Computed values

1. ThFe4P12 in Im-3, neutral P vacancy, 34-atom cell: HSE06 hybrid DFT computed widest gap near the Fermi level 0.675 eV, computed gap between filled and empty levels 0.675 eV, net spin moment of the cell 1 μB, largest spin moment on one atom 0.443 μB
2. In4Al3P5Sb2 in Cm, As(Sb) (next to 3 Al and 1 In), 1 in 4: HSE06 hybrid DFT computed widest gap near the Fermi level 1.143 eV, computed gap between filled and empty levels 1.143 eV
3. ordered Hf0.5Zr0.5STe, V(Te) (q = 0) (next to 2 Hf and 1 Zr) in a sheet, 36-atom cell: HSE06 hybrid DFT computed widest gap near the Fermi level 0.837 eV
4. ordered GaP0.75As0.25 in R3m: HSE06 hybrid DFT computed widest gap near the Fermi level 2.036 eV, computed gap between filled and empty levels 2.036 eV [experiment: GaP0.75As0.25 (alloy, F-43m): band gap = 2.12 eV (300 K, indirect, single-crystal epitaxial film, optical measurement)]
5. beta-K2SO4-type barium orthosilicate, Ca(Ba) (7-fold site), 1 in 8: evGW0@r2SCAN computed widest gap near the Fermi level 7.094 eV, computed gap between filled and empty levels 7.094 eV
6. MnAuO3 in P21/m: r2SCAN+rVV10 (remark: not the ground state) computed widest gap near the Fermi level 0.500 eV, computed gap between filled and empty levels 0.500 eV
7. In4GaAlN6 in R3: DD-r2SCANH computed widest gap near the Fermi level 1.685 eV, computed gap between filled and empty levels 1.685 eV
8. VSbO5 in C2/c: B3PW91 computed widest gap near the Fermi level 3.725 eV, computed gap between filled and empty levels 3.725 eV
9. ordered W0.25Mo0.75STe in Cm, P(Te) (site 4 of 4), 1 in 16: r2SCAN+rVV10 computed widest gap near the Fermi level 0.334 eV, computed gap between filled and empty levels 0.000 eV
10. Cs2GeAs2 in Ibam, V(Cs) (q = 0), 30-atom cell: HISS computed widest gap near the Fermi level 1.560 eV, computed gap between filled and empty levels 0.151 eV, net spin moment of the cell 1 μB, largest spin moment on one atom 0.236 μB
11. GeSi3 in P31m, P substituting for Ge (site 2 of 2), 16.7% P: HSE06 hybrid DFT computed widest gap near the Fermi level 0.793 eV, computed gap between filled and empty levels 0.000 eV
12. pyrochlore-type indium disilicate: HSE06 hybrid DFT computed widest gap near the Fermi level 3.698 eV, computed gap between filled and empty levels 3.698 eV
13. Pb2CdSeTe2 in P3m1: rSCAN computed widest gap near the Fermi level 0.515 eV, computed gap between filled and empty levels 0.515 eV
14. ordered Mg0.125Cd0.5Hg0.375S in P3m1, Sb(Hg) (site 3 of 3), 1 in 9: HLE17 (remark: doubtful: the moment doesn't fit the electron count, so bands are partly filled on this k-mesh) computed widest gap near the Fermi level 1.066 eV, computed gap between filled and empty levels 0.000 eV
15. cupric hexafluorosilicate (CuSiF6) in P-1: RS-DDH computed widest gap near the Fermi level 5.897 eV, computed gap between filled and empty levels 5.897 eV, largest spin moment on one atom 0.879 μB
16. Ga3Al3N5P in Cm: HSE12s computed widest gap near the Fermi level 0.950 eV, computed gap between filled and empty levels 0.950 eV
17. cubic double perovskite strontium aluminum niobate, Sc(Nb), 1 in 4: TM (remark: doubtful: the moment doesn't fit the electron count, so bands are partly filled on this k-mesh) computed widest gap near the Fermi level 2.938 eV, computed gap between filled and empty levels 0.000 eV
18. TlMnAlF6 in P312, H(i) (q = 0), 27-atom cell: DD-r2SCANH (remark: doubtful) computed widest gap near the Fermi level 6.306 eV
19. MgVO3 in Cmcm: HSE06 hybrid DFT (remark: doubtful) computed widest gap near the Fermi level 4.092 eV
20. CsMg2Zn2As3 in Pmmm, Li(Zn), 1 in 8: HSE06 hybrid DFT computed widest gap near the Fermi level 1.577 eV, computed gap between filled and empty levels 0.000 eV
21. InAsS4 in I-4: r2SCAN meta-GGA computed widest gap near the Fermi level 2.271 eV, computed gap between filled and empty levels 2.271 eV
22. wurtz-stannite copper zinc silicon sulfide, Zr(Zn), 1 in 4: HSE06 hybrid DFT computed widest gap near the Fermi level 1.967 eV, computed gap between filled and empty levels 0.624 eV [experiment: undoped Cu2ZnSiS4 (orthorhombic wurtz-stannite, Pmn21): optical gap = 3.25 eV (optical band edge)]
23. ZrVO4 in P2/c, Vac(O) (q = 0) (3-fold site), 24-atom cell: r2SCAN meta-GGA computed widest gap near the Fermi level 1.578 eV, computed gap between filled and empty levels 0.299 eV
24. RaHfS3 in Pm, V(S) (q = 0) (site 1 of 2), 30-atom cell: r2SCAN meta-GGA computed widest gap near the Fermi level 1.269 eV, computed gap between filled and empty levels 0.000 eV
25. X2-Sc2SiO5 in C2/c, neutral Si interstitial, 32-atom cell: GW (G0W0@PBEsol) (remark: doubtful) computed widest gap near the Fermi level 3.020 eV
26. barium tetrafluorobromate (BaBr2F8) in I-4, S(F) (site 2 of 4), 1 in 32: DFT (PBEsol) computed widest gap near the Fermi level 1.936 eV, computed gap between filled and empty levels 0.802 eV
27. orthorhombic vanadia in Pmmn, H(O) (1-fold site), 10% H: r2SCAN meta-GGA (remark: doubtful) computed widest gap near the Fermi level 1.070 eV [experiment: undoped V2O5 (orthorhombic alpha-V2O5, Pmmn): optical gap = 2.47 eV (powder, UV-Vis absorption)]
28. cadmium metastannate (CdSnO3) in R3c: HSE06 hybrid DFT computed widest gap near the Fermi level 2.499 eV, computed gap between filled and empty levels 2.499 eV [experiment: CdSnO3 (perovskite): band gap = 3.0 eV]
29. 4H-silicon carbide, Ni(Si) (site 2 of 2), 1 in 16: B1WC computed widest gap near the Fermi level 0.774 eV, computed gap between filled and empty levels 0.000 eV [experiment: undoped SiC (4H, P63mc): band gap = 3.2 eV (indirect)]
30. NaH4O2I in P-1: HSE06 hybrid DFT computed widest gap near the Fermi level 4.775 eV, computed gap between filled and empty levels 4.775 eV
31. α-nickel molybdate, Se(Mo) (site 2 of 2), 1 in 4: r2SCAN+rVV10 computed widest gap near the Fermi level 1.786 eV, computed gap between filled and empty levels 1.786 eV [experiment: undoped NiMoO4 (monoclinic alpha-NiMoO4, C2/m): band gap = 2.35 eV (powder, UV-Vis absorption)]
32. cristobalite-type germanium oxide in P41212: revTPSS computed widest gap near the Fermi level 3.753 eV, computed gap between filled and empty levels 3.753 eV [experiment: GeO2 (rutile, P42/mnm): band gap = 4.68 eV (10 K, optical absorption)]